DFT results

We ran HSE06 on a neutral In vacancy (site 3 of 3) in SrPd6In6 in C2/m (26-atom cell, from the pure elements) (remark: doubtful: it includes the strain energy of another functional's geometry) and found that its defect formation energy is 1.85 eV.
We ran PBEsol on a Zn-for-Sc substitution in scheelite VScO4 (1/10 substitution) (remark: doubtful) and found that its net spin magnetisation per cell is 0.448 μ_B and its maximum spin magnetic moment on a single atom is 0.016 μ_B.
We ran LDA on the (001) surface of MgZrRh in Pnma (16.3 Å film) (remark: doubtful: it includes the strain energy of another functional's geometry) and found that its surface energy γ is 2.04 J/m2.
When a (110)-oriented film of ZnSr2Ba (~8 Å thick, indexed on the ordered crystal's axes, outermost Ba replaced by Ca) is calculated with N12 (remark: doubtful), the electronic density of states near the Fermi level (within about 0.2 eV) is 1.158 states/eV per atom.
When the (100) surface of Ti3TaW4 in Cmm2 (4.7 Å film) is calculated with PBEsol, the workfunction is 3.76 eV.
When the Bi2SnZn(110) surface in I-42d, no. 122 (t_film = 9.1 Å) is calculated with optB86b-vdW, the electronic density of states near the Fermi level (within about 0.2 eV) is 0.117 states/eV per atom.
When the (100) surface of BaSnNb2O8 in C2/m (9.0 Å film) is calculated with HSE06, the E_vac − E_VBM is 6.95 eV.
When HgCd4S4Se in Cm, no. 8 is calculated with Stillinger-Weber (force field), the G_VRH is 35.52 GPa, the VRH Young's modulus is 89.10 GPa, the polycrystalline Poisson's ratio ν (Hill average) is 0.254, the longitudinal sound speed in the polycrystalline material is 4.389 km/s, the vt (polycrystal) is 2.520 km/s and the θD from the mean sound velocity is 283.3 K.
We ran BLYP on Mg2Si in P4/nmm, no. 129 (remark: doubtful: it includes the strain energy of another functional's geometry) and found that its ΔHf is -0.08 eV per atom. Experiment gives Mg2Si (Fm-3m) a formation enthalpy of -67 kJ/mol.
We ran r2SCAN on the Pt2GdSi2(100) surface in P4/nmm, no. 129 (t_film = 8.3 Å) and found that its electronic density of states near the Fermi level (within about 0.2 eV) is 0.304 states/eV per atom, its spin polarisation in the vicinity of the Fermi level is 15.22 % and its maximum spin magnetic moment on a single atom is 6.813 μ_B.
We ran PBEsol on the Zn5Co6Hf(010) surface in Cmmm, no. 65 (t_film = 12.2 Å) and found that its average nearest-neighbor distance ⟨dNN⟩ is 2.456 angstrom, its slab thickness d between the centres of the outermost atoms is 10.40 angstrom and its shortest interatomic distance is 2.440 angstrom.
When the (100) surface of TlNbOF4 in C2 (4.6 Å film) is calculated with HSE06, the computed direct gap Eg,dir is 5.906 eV.
When a S-for-Te substitution in HfRb4Te4 in I-42m, no. 121 (1/16 substitution) is calculated with HSE06, the a-axis lattice constant is 7.508 angstrom, the c-axis lattice parameter is 14.70 angstrom, the average distance from the dopant atom to the nearest neighboring atom is 2.346 angstrom and the ΔV_atom/V_atom is -1.463 %.
We ran r2SCAN on ZnMg2Ba3 in P4/mmm, no. 123 and found that its electronic density of states near the Fermi level (within about 0.4 eV) is 0.887 states/eV per atom.
When a neutral P interstitial in GaIn5P4Sb2 in C222, no. 21 (vs. pure elements, 24 atoms/cell) is calculated with MACE-MPA-0 (machine-learned potential), the defect formation energy is 1.84 eV.
When the (110) surface of TiTaMnIr in F-43m (8.7 Å film) is calculated with PBEsol, the workfunction is 4.65 eV.
We ran WC on a neutral Hf interstitial in HfZr3O8 in Pmm2, no. 25 (vs. pure elements, 24 atoms/cell) (remark: doubtful: it includes the strain energy of another functional's geometry) and found that its defect formation energy is 2.68 eV.
When a Bi-for-Ag substitution in AgPd2Te4 in Fd-3m, no. 227 (1/8 substitution) is calculated with HSE06 (remark: doubtful: it includes the strain energy of another functional's geometry), the substitutional energy is 0.50 eV.
We ran r2SCAN on a neutral La-site vacancy (next to 4 S, 1 Se and 4 Te) in a sheet of La2SeSTe4 (32-atom supercell) (remark: doubtful) and found that its workfunction is 5.34 eV.
We ran HSE03 on Al5CuNi2 in R3m, no. 160 and found that its electronic density of states near the Fermi level (within about 0.2 eV) is 0.295 states/eV per atom.
When Co5Fe3 in P3m1, no. 156 is calculated with MEAM (force field) (remark: without LO-TO splitting), the highest Γ-point phonon frequency is 293 cm⁻¹.
We ran HSE06 on a neutral Ti vacancy (site 2 of 2) in NbWTi2O8 in Cmm2 (24-atom cell, from the pure elements) (remark: doubtful: it includes the strain energy of another functional's geometry) and found that its defect formation energy is 3.73 eV.
When a neutral P-on-Bi antisite in Bi2Sc2La2P in I4/mmm, no. 139 (35-atom supercell) is calculated with HSE06, the electronic density of states near the Fermi level (within about 0.4 eV) is 0.659 states/eV per atom.
We ran PBEsol on the Co4NbTi5(110) surface in P4/mmm, no. 123 (t_film = 6.3 Å) and found that its surface energy γ is 2.10 J/m2.